DFT-PBEsol predicts that V$_8$Sn in R-3, #148 has a modulus of rigidity (G) of 54 GPa and an elastic modulus of 147 GPa.
DFT-PBEsol gives Sc$_4$TaN$_5$ in I4/m, #87 a minimum eigenvalue of the electron-phonon resistivity tensor ρ$_e$-ph at 300 K of 17.26 μΩ-cm, a resistivity anisotropy ρ$_{max}$/ρ$_{min}$ of 1.03, a phonon contribution to the electrical resistivity at 77 K (Ziman formula) of 1.41 μΩ-cm, a temperature coefficient of the phonon-limited resistivity at 300 K of 0.471 % per K, an electron mean free time in the Drude model at 300 K of 10.1 fs and a DFT-PBEsol intraband plasma frequency of 5.26 eV.
DFT-r2SCAN gives the (10-10) surface of SrZn2N2 in P-3m1 a surface energy per unit area of 0.95 J/m^2.
DFT-HSE06 predicts that BeHgGe2As4 in I-4 has a theoretical E$_g$^dir of 0.82 eV and a theoretical E$_g$^SOC of 0.68 eV.
DFT-r2SCAN gives Sr$_2$NiSi in R3m, #160 an intermediate principal plasma energy normalized to the largest of 1, a solar-weighted absorptance of a planar surface of 43 %, a visible light transmittance of a film 200 nm thick of 0.00 %, a negative of the ratio of the real to the imaginary part of the permittivity at 555 nm of 0.45, a R at 555 nm of 46 % and a reflectivity difference ΔR between polarisations at λ = 555 nm of 26 points.
r2SCAN+U predicts that MnTiO3 in R3c has a highest magnetic moment on any atom of 4.16 μ_B, a magnetization of 0.00 T and a ferromagnetic stabilization energy relative to the lowest competing magnetic order of -22 meV per magnetic atom. As measured, it has an ordered moment of 3.9 μB (for Mn, 2 K, neutron diffraction).
DFT-r2SCAN gives Y$_3$ThAs$_4$ in Cmmm, #65 an E$_f$ of -1.78 eV per atom.
r2SCAN+rVV10 predicts that Sr5Sn2P6 in Pbam has an E$_f$ of -1.05 eV per atom.
r2SCAN+rVV10 gives Ga$_2$Te$_2$Se in Cc, #9 an incompressibility of 30 GPa. In the lab, Ga2Te2Se (defect zincblende, semi-periodic 2D vacancy structures, F-43m) shows a bulk modulus of 40.5 GPa (powder, 300 K, high-pressure X-ray diffraction in diamond anvil cell).
DFT-r2SCAN gives MgTi$_3$N$_4$ in Cmmm, #65 a current spin polarization P (majority minus minority) of 0.00 %, a lowest plasma frequency ω$_p$ along any direction of 4.98 eV, a ħω_p (largest principal component) of 5.12 eV, a ρ × λ of 11.1 10⁻¹⁶ Ω m², a resistivity × electron MFP, best axis of 10.9 10⁻¹⁶ Ω m² and a ρ$_{0λ}$ along the worst transport axis of 11.4 10⁻¹⁶ Ω m².
DFT-r2SCAN gives LaAu$_3$Si$_2$ in C2/m, #12 an E$_f$ of -0.56 eV per atom.
r2SCAN+rVV10 gives Pd5Au in Cmmm (remark: the magnetic order is undecided) a net spin moment of 0.20 μB/atom.